DFT results

RaEuF5 in C2/c by hybrid DFT (HSE06) => theoretical lowest direct bandgap 5.27 eV
hcp Ar in P63/mmc by hybrid DFT (HSE06) => theoretical lowest direct bandgap 10.40 eV, theoretical E_gap with SO coupling 10.34 eV; vs experiment: Ar (Fm-3m): optical gap 12.06 eV (n=1 exciton in vacuum-ultraviolet absorption); Ar (solid, Fm-3m): band gap 14.16 eV
MnFeP4O12 in C2/c by hybrid DFT (HSE06) => theoretical lowest direct bandgap 4.44 eV
KCuVCl5 in C2/c by r2SCAN+U => theoretical lowest direct bandgap 0.27 eV